DFT results

Cu2AgCo (space group Pmm2, No. 25)
functional: DFT (LDA)
remark: doubtful: it includes the strain energy of another functional's geometry
energy of formation: 0.28 eV/atom

PdAgSn (space group P4/nmm)
functional: SOGGA
energy of formation: -0.28 eV/atom

NbMoIr6 (space group P-6m2)
functional: DFT-PBEsol
energy of formation: -0.50 eV/atom

AlVCo (space group I4mm, No. 107)
functional: DFT (LDA)
remark: doubtful: it includes the strain energy of another functional's geometry
energy of formation: -0.34 eV/atom

YAg2Al2 (space group I4/mmm)
functional: PET-MAD-S 1.6 (machine-learned potential)
energy of formation: -0.32 eV/atom

HZnOF (space group Pmn2_1, No. 31)
functional: DFT-PBEsol
energy of formation: -1.68 eV/atom

BaIrPb (space group P4/nmm)
functional: DFT-r2SCAN
energy of formation: -0.30 eV/atom

C4H4I2ZnN2 (space group C2/c)
functional: MACE-MPA-0 (machine-learned potential)
remark: doubtful: it includes the strain energy of another functional's geometry
energy of formation: -0.11 eV/atom

Ti2WV3C6 (space group C2/m, No. 12)
functional: DFT-r2SCAN
energy of formation: -0.66 eV/atom

SnGa3Mg4Sr4 (space group Pm, No. 6)
functional: DFT (LDA)
remark: doubtful: it includes the strain energy of another functional's geometry
energy of formation: -0.44 eV/atom

CdAu2SiSe4 (space group Pmn2_1, No. 31)
functional: DFT-PBEsol
energy of formation: -0.23 eV/atom

Ir2RuNb (space group P4/mmm, No. 123)
functional: SCAN
energy of formation: -0.63 eV/atom

Al6Co5Ag (space group Cmmm, No. 65)
functional: BEEF-vdW
energy of formation: -0.44 eV/atom

Hf4TiNbN6 (space group P3m1)
functional: DFT-PBEsol
energy of formation: -1.85 eV/atom

AlZnCoRh (space group F-43m, No. 216)
functional: RPA@r2SCAN
remark: doubtful: it includes the strain energy of another functional's geometry
energy of formation: -0.51 eV/atom

Sc4AuAg2In (space group R-3m)
functional: DFT (LDA)
remark: doubtful: it includes the strain energy of another functional's geometry
energy of formation: -0.50 eV/atom

BiPd6Pb (space group P4/mmm, No. 123)
functional: WC
remark: doubtful: it includes the strain energy of another functional's geometry
energy of formation: -0.27 eV/atom

Li3MoO3Cl3 (space group R3)
functional: DFT-r2SCAN
energy of formation: -1.98 eV/atom

Ta2Ag2MgBaO8 (space group P-3, No. 147)
functional: DFT (LDA)
remark: doubtful: it includes the strain energy of another functional's geometry
energy of formation: -2.56 eV/atom

Al5Ru4Ni (space group P3m1, No. 156)
functional: DFT-r2SCAN
energy of formation: -0.24 eV/atom

AgNiRhCo (space group Cmm2, No. 35)
functional: optPBE-vdW
remark: doubtful: it includes the strain energy of another functional's geometry
energy of formation: 0.33 eV/atom

Ge2Bi2Te5 (space group Cm)
functional: DFT (LDA)
remark: doubtful: it includes the strain energy of another functional's geometry
energy of formation: -0.06 eV/atom
observed: Ge2Bi2Te5 (P-3m1): formation enthalpy = -210 kJ/mol (powder, 298 K, EMF of concentration cells)

MgHf2N (space group R3m)
functional: RPA@r2SCAN
energy of formation: -0.82 eV/atom

CuAsSe4 (space group I41md)
functional: DFT-PBEsol
energy of formation: 0.18 eV/atom